SrCaFeN₂ (C2/m) / AK13 / highest spin magnetic moment among all atomic sites: 3.049 μ_B
Ca₂Ti₂S₃O₃ (Fmm2) / evGW0@r2SCAN / calculated E_g^dir: 2.170 eV
Lu₂AsTe (P6₃/mmc) / MS0 / V/N: 24.6 Å^3/atom
CuAu-ordered GaP₀.₅As₀.₅, +2% biaxial strain in the (001) plane / GW (G0W0 from PBE) / calculated band gap: 1.33 eV; vs lab value: unstrained GaP0.5As0.5 (alloy, F-43m): band gap = 2.0 eV (300 K)